Computed values

compound  space group  system  method  result  expt.
Bi6Cu5O12  P-1  -  DFT-PBEsol  B_0 49 GPa  -
Al2As3BeCuGeS2  C222  -  DFT-r2SCAN  E_hull (compound itself excluded from the hull) 63 meV/atom  -
Ba2CaOsO6  Fm-3m  -  DFT-PBEsol  D_calc 6.97 g/cm3; DOS(E_F) 0.53 per eV per atom  -
ordered In0.5Ga0.5N  Pna2_1  -  r2SCAN+rVV10  computed minimum vertical gap between the valence and conduction bands 0.98 eV  In0.5Ga0.5N (alloy, wurtzite, P63mc): band gap 1.75 eV (film, 295 K, optical absorption)
AuCaI5Mg  C2/m  -  r2SCANh  computed minimum vertical gap between the valence and conduction bands 3.76 eV; D_calc 4.66 g/cm3; E_hull (compound itself excluded from the hull) 38 meV/atom  -
CuLiS4SiZn  Pc  -  DFT-r2SCAN  atomic volume 19 A^3/atom  -
HN4SiY3  I4/mcm  -  DFT-r2SCAN  B_0 172 GPa  -
(As4S6)(S8)3  R3  -  DFT-HSE06  computed VBM–CBM gap 3.4 eV  -
rhodium aluminide  Pnma  -  DFT-r2SCAN  formation enthalpy -0.8 eV atom⁻¹  RhAl (Pm-3m): formation enthalpy -212.7 kJ/mol (powder, direct synthesis calorimetry)
AgBeNaS4Si  I-4  P substituting for S (PS)  the study of a defect (r2SCAN, against HSE06's band edges, with one trapped carrier's self-interaction removed)  defect formation energy at mid-gap under the most favorable growth conditions 1.79 eV  -
Cd3O14Si4Sr3  P1  -  DFT-r2SCAN  modulus of rigidity 26 GPa; Young's modulus 70 GPa  -
Ba3O12PbSn4  P4mm  -  a fit to the RPA's screening (on r2SCAN's bands)  inverse screening length 1.41 Å⁻¹  -